Simulation summary

## rhombohedral KAg₂RhF₆ in No. 148
PBEsol results
volume: 15.5 Å³/atom

## rhombohedral Zr₃BN in No. 155
SevenNet-0 (machine-learned potential) results
volume: 15.6 Å³/atom

## HfZr4S3Se7 in P3m1
CHGNet 0.3.0+D3(BJ) (machine-learned potential) results
volume: 23.8 Å³/atom

## tetragonal La₂PtGa in No. 123
WC results
volume: 24.7 Å³/atom

## In4PTe3 in Pm-3m
PBEsol results
volume: 26.9 Å³/atom

## tetragonal LaMn₂AlGaB in No. 99
MS-PBEl results
remark: doubtful
volume: 15.9 Å³/atom

## monoclinic Ac₄Se₃STe₂ in No. 8
HSE06 results
volume: 35.2 Å³/atom

## L12 NbZn₃
HSE06 results
volume: 15.1 Å³/atom
experiment: volume 15.22 Å³/atom (diffraction)

## zinc-blende cadmium selenide in No. 216
B3PW91 results
volume: 29.2 Å³/atom
experiment: CdSe (P63mc): volume 28.05 Å³/atom (diffraction)

## orthorhombic NbWMoC₃ in No. 38
LAK results
volume: 11.0 Å³/atom

## monoclinic Nb₂WMo in No. 12
PET-MAD-S 1.6 (machine-learned potential) results
volume: 16.9 Å³/atom

## trigonal W₃VSi₂C₆ in No. 156, at a pressure of 10 GPa
PET-MAD-S 1.6 (machine-learned potential) results
volume: 11.1 Å³/atom

## YScAl2N4 in P4/mmm
PBEsol results
volume: 11.0 Å³/atom

## rhombohedral CdZn₃O₄ in No. 160, -2.4% equibiaxial strain in (112̄0)
HSE06 results
volume: 12.6 Å³/atom

## monoclinic Li₂MgSnS₄ in No. 10
vdW-DF2 results
volume: 19.9 Å³/atom

## hexagonal LaZnSi in No. 187, +2% equibiaxial strain in (0001)
r2SCAN-L results
volume: 23.0 Å³/atom